Simulation summary

With GGA-PBEsol, we obtain for B1 zirconium nitride a formation energy per atom of -1.97 eV/atom. In the lab, it shows a formation enthalpy of -367.8 kJ/mol (powder, combustion calorimetry).